Simulation summary

Task: estimate the r2SCAN result for SiGe in P3m1 (-2% uniaxial strain along [0001]).
Answer: calculated smallest direct gap 0.956 eV

Q: What does PBE+D3(BJ) give for TiWMo2Se6Te2 in Cm?
A: The formation energy is -0.57 eV per atom.

Task: estimate the SevenNet-0 (machine-learned potential) result for GdScO<sub>3</sub> in P3m1.
Answer: volume 13.0 Å³ per atom
When GdScO3 (Pnma) is measured, the volume is 12.47 Å³/atom (diffraction).

Q: What does PBEsol give for Fe<sub>4</sub>N in Pm-3m?
A: The density of states within about 0.2 eV of the Fermi level is 1.013 states/eV per atom, the spin polarisation near the Fermi level is -15.53 % and the largest spin moment on one atom is 2.821 μB.
When it is measured, the ordered moment is 2.98 μB (E2_1 cubic, for Fe, 1a site).

Task: estimate the HSE03 result for ordered PbS<sub>0.5</sub>Se<sub>0.5</sub> in R-3m.
Answer: calculated band gap 0.61 eV
When PbS0.5Se0.5 (alloy, Fm-3m) is measured, the band gap is 0.33 eV (300 K).

Task: estimate the LAK result for an atomically thin sheet of ordered GeS<sub>0.5</sub>Se<sub>0.5</sub> (remark: doubtful).
Answer: electron effective mass 0.17 electron masses

Q: What does LDA give for ordered In<sub>0.5</sub>Al<sub>0.5</sub>P<sub>0.5</sub>Sb<sub>0.5</sub> in P3m1 (-1.6% biaxial strain in the (10-10) plane)?
A: The density of states within about 0.2 eV of the Fermi level is 0.082 states/eV per atom.

Task: estimate the r2SCAN result for NbW<sub>2</sub>Ge<sub>3</sub>Si<sub>3</sub> in I4mm (-1% biaxial strain in the (100) plane).
Answer: volume 14.4 Å³ per atom

Q: What does HSEsol give for ScGe2SbTe5 in P3m1 (-1.5% biaxial strain in the (0001) plane)?
A: The calculated smallest direct gap is 0.662 eV.

Task: estimate the PBEsol result for NaLiS2 in P3m1 (remark: doubtful).
Answer: hole mass (harmonic mean over directions) 0.840 m_e

Task: estimate the PBEsol result for 3C-SiC.
Answer: density 3.204 g/cm³, mean distance to the nearest neighbour 1.890 Å, lattice constant a 4.364 Å and shortest distance from Si to another atom 1.890 Å
Measurements on it find a density of 3.2 g/cm³ (3C, 300 K) and a = 4.36 Å (3C, 300 K).

Task: estimate the AM05 result for ordered CdS<sub>0.5</sub>Te<sub>0.5</sub> in P3m1 (-0.5% uniaxial strain along [11-20]) (remark: doubtful: the gap is so narrow that the bands may be crossed or inverted).
Answer: calculated smallest direct gap 0.026 eV

Task: estimate the PBEsol result for Y3InGa2N6 in P3m1.
Answer: density 5.479 g/cm³, mean distance to the nearest neighbour 2.085 Å, lattice constant a 3.544 Å, lattice constant c 16.86 Å and mean distance from the Y site to its 4 nearest neighbours 2.210 Å

Q: What does LDA give for ordered Zr<sub>0.25</sub>Ti<sub>0.75</sub>Si<sub>0.75</sub>Ge<sub>0.25</sub> in Pm (remark: doubtful: it includes the strain energy of another functional's geometry)?
A: The formation energy is -0.83 eV per atom.

Q: What does PBE give for Ta3Nb2VN6 in P3?
A: The formation energy is -1.11 eV per atom.

Task: estimate the LDA result for ordered In<sub>0.5</sub>GaAl<sub>0.5</sub>S<sub>3</sub> in R3.
Answer: calculated smallest direct gap 1.212 eV

Task: estimate the GFN1-xTB (tight binding) result for an atomically thin sheet of W<sub>3</sub>S<sub>5</sub>Te.
Answer: calculated band gap 2.08 eV

Task: estimate the optB88-vdW result for La<sub>2</sub>ZnPbSi<sub>2</sub> in Imm2 (on the lattice of La2HgPbSi2).
Answer: density of states within about 0.2 eV of the Fermi level 0.426 states/eV per atom

Task: estimate the LDA result for hcp Tb in P6<sub>3</sub>/mmc.
Answer: calculated band gap 0.00 eV
In experiments on Tb (P63/mmc), the band gap is 0 eV (a metal, no gap).

Q: What does MACE-MPA-0 (machine-learned potential) give for Sn3Si5 in P-43m (-1.2% uniaxial strain along [111]) (remark: without LO-TO splitting)?
A: The highest zone-center phonon is 372 cm⁻¹.

Task: estimate the r2SCAN result for BaSrHfSnO6 in Pmmm.
Answer: formation energy -3.06 eV per atom

Q: What does MACE-MPA-0 (machine-learned potential) give for Ag6InSn in P4/mmm?
A: The volume is 19.3 Å³ per atom.

Task: estimate the r2SCAN result for ordered Zr<sub>0.25</sub>Ti<sub>0.75</sub>O<sub>2</sub> in P2 (at 15 GPa).
Answer: lowest optical phonon at the zone centre (negative if imaginary) 23.58 cm⁻¹

Task: estimate the TPSS result for InAu<sub>7</sub>O<sub>4</sub> in C2/m (+3% biaxial strain in the (100) plane, other dimensions held).
Answer: electron effective mass 0.83 electron masses